alpha-BaSnP2O8 ([001] axis strained uniaxially by +0.8%) was studied in r2SCAN+D3(BJ)-ATM, where its cell volume per atom equals 14.1 Å³/atom. Measurements on unstrained BaSnP2O8 (C2/m) find a volume of 14.13 Å³/atom (293 K, diffraction).

Within rev-vdW-DF2, SbBN2 (Cmm2, No. 35) (in the unit cell of AlBN2) is found to have a mean nearest-neighbour distance of 1.502 angstrom and an average distance from the Sb site to its 3 nearest neighbors of 1.902 angstrom.

A two-dimensional (2D) nanosheet of ZrSnSe4 (in the unit cell of TiSnSe4) was studied in DFT-PBEsol, where its WF equals 5.63 eV.

ordered Sn0.5Ge0.5 (P6_3mc, No. 186) was studied in DFT-PBEsol, where its formation enthalpy equals 0.04 eV atom⁻¹.

Co3NiSi4 (R3, No. 146) (pressure: 3 GPa) was studied in CHGNet 0.3.0 (machine-learned potential), where its cell volume per atom equals 10.8 Å³/atom.

Hg2AsCl (P3m1, No. 156) was studied in DFT-PBE (remark: without LO-TO splitting), where its highest optical phonon frequency at Γ equals 181 1/cm.

Within DFT-PBE, ordered Ge0.75Sn0.25 (P3m1, No. 156) is found to have a ρ_calc of 5.199 g cm⁻³, a mean nearest-neighbour distance of 2.551 angstrom, an a of 4.220 angstrom, a c lattice constant of 6.972 angstrom and an average distance from the Sn site to its 4 nearest neighbors of 2.643 angstrom.

ordered Hf0.5Ti0.5Ge (Pmma, No. 51) ([001] axis strained uniaxially by -2.4%) was studied in DFT-PBEsol, where its a equals 7.622 angstrom, its unit cell dimension b equals 3.801 angstrom, its c lattice constant equals 4.613 angstrom, its ρ_calc equals 9.236 g cm⁻³, its mean nearest-neighbour distance equals 2.692 angstrom and its minimum distance from Ti to its nearest neighbors equals 2.692 angstrom.